r²SCAN+SOC run on PtB (P-3m1), (10-10) surface, 10.6 Å film finished: density of states within about 0.2 eV of the Fermi level = 0.246 states/eV per atom
HSE06 run on Mg2Cd4ZnSe7 (R3m), neutral Se vacancy (VSe) (site 4 of 7), 42-atom cell, from the pure elements (remark: doubtful: it includes the strain energy of another functional's geometry) finished: defect formation energy = 3.13 eV
rev-vdW-DF2 run on Ca2Nb2O7 (C2/m), (110) surface, 16.4 Å film finished: ionization energy = 6.77 eV
r²SCAN run on In3Sn (I4/mmm) finished: energy of formation = 0.06 eV/atom
vdW-DF-cx run on TaCu3Zn2 (P4/mmm) finished: density of states within about 0.4 eV of the Fermi level = 0.416 states/eV per atom
PBEsol run on TaPd3 (P21/m), Ni at the Pd position (NiPd) (site 4 of 4), 1 in 24 finished: substitution energy = 0.39 eV
PBEsol run on Au4In2SnSb(100) surface (I4/mmm), 8.4 Å film (remark: doubtful) finished: work function = 4.41 eV
HSE06 run on HfTi2C2N (P3m1), neutral C vacancy (VC) (next to 6 Ti), 54-atom cell finished: density of states within about 0.4 eV of the Fermi level = 0.184 states/eV per atom
PBEsol run on Fe5Co4Ni (P4/m) finished: net moment = 2.11 μB/atom; vs measured: Fe5Co4Ni (alloy, Im-3m): saturation moment per atom = 2.126 μB (300 K, VSM saturation at room temperature)
r²SCAN run on Au6Ag2Ge (Cmmm) finished: volume = 17.9 Å³/atom
HSE06 run on Cu2ZnCl4 (I-42m) finished: volume = 23.0 Å³/atom
PBEsol+D3(BJ) run on Cu2Sb2Se5 (C2/m) finished: density of states within about 0.2 eV of the Fermi level = 0.545 states/eV per atom
OFR2 run on Ta3Mo2 (I4/mmm), neutral H interstitial, 25-atom cell, Mo-rich (remark: doubtful: it includes the strain energy of another functional's geometry) finished: defect formation energy = -0.35 eV
r²SCAN run on La2TaN3O(100) surface (Immm), 4.0 Å film finished: surface energy = 1.07 J/m2
HSE06 run on Sn4Te3Se (Pm-3m) (remark: doubtful: it includes the strain energy of another functional's geometry) finished: energy of mixing from SnTe and SnSe in the Fm-3m structure = 18.35 meV/atom
r²SCAN run on Si2Se, neutral Se on the Si site (SeSi) (next to 2 Se and 2 Si) in a sheet, 24-atom cell finished: computed gap between filled and empty levels = 0.175 eV
HSE06 run on YNi2Cu4 (I4/mmm), (101) surface, 3.8 Å film finished: density of states within about 0.2 eV of the Fermi level = 0.297 states/eV per atom
PBEsol run on Zr3Ta2AlC2 (P3m1), Cd at the Al position (CdAl), 1 in 4 finished: substitution energy = 0.90 eV
LDA run on AgFeAsO4 (I-4) finished: computed band gap = 0.00 eV
PET-OMat-S (machine-learned potential) run on Fe2CoGe (P4/mmm), neutral Fe vacancy (VFe), 32-atom cell, from the pure elements finished: defect formation energy = 1.09 eV
PBEsol run on V3MoB4 (Pm) finished: volume = 9.2 Å³/atom
HSE06 run on KNa2LaCl6 (R3), neutral Cl vacancy (VCl) (site 2 of 2), 30-atom cell finished: computed widest gap near the Fermi level = 4.733 eV, computed gap between filled and empty levels = 0.900 eV, net spin moment of the cell = 1 μB, largest spin moment on one atom = 0.167 μB
HSE06 run on Zr3Ti3C2N4 (Pmm2) finished: density of states within about 0.4 eV of the Fermi level = 0.255 states/eV per atom
r²SCAN+SOC run on CaMg6Y (P-6m2), neutral Y on the Mg site (YMg) (site 1 of 2), 48-atom cell finished: density of states within about 0.4 eV of the Fermi level = 0.659 states/eV per atom